Calculated properties

Formula	Space group	Case	Theory	Remark	Calculated energy band gap [eV]	measured
hexagonal V4ZnAlC2 (11-20) surface	P-6m2, hexagonal	7.2 Å thick layer	HSE06	-	0.0	-
Sr2ScO3F	P4/nmm	(100) surface, 6.0 Å film	r²SCAN+D3(BJ)-ATM	-	3.0	bulk Sr2ScO3F (K2MgF4-type layered perovskite, I4/mmm): band gap 5.38 eV (powder, diffuse reflectance spectroscopy)
monoclinic PbSn4Se5 (100) surface	C2/m, monoclinic	6.1 Å thick layer	LAK	doubtful: the cells may differ in a second way, such as a distortion that only some of them made, so their differences needn't come from the stated change	0.9	-
BAs	-	(110) thin film, t ≈ 12 Å, outermost As atoms replaced with Sb	WC	-	0.0	-
orthorhombic Hf4Ti2Si3Ge	Amm2, orthorhombic	-	HSE06	-	0.0	-
rhombohedral In2Ga2STe3 (11-20) surface	R3m, rhombohedral	10.4 Å thick layer	HISS	-	0.0	-
rhombohedral Sn3PtS8	R-3m, rhombohedral	nanosheet, N = 2 layers	r²SCAN+D3(BJ)	-	1.6	-
monoclinic Ba4Ni4SiGe7	Cm, monoclinic	-	r2SCAN	-	0.0	-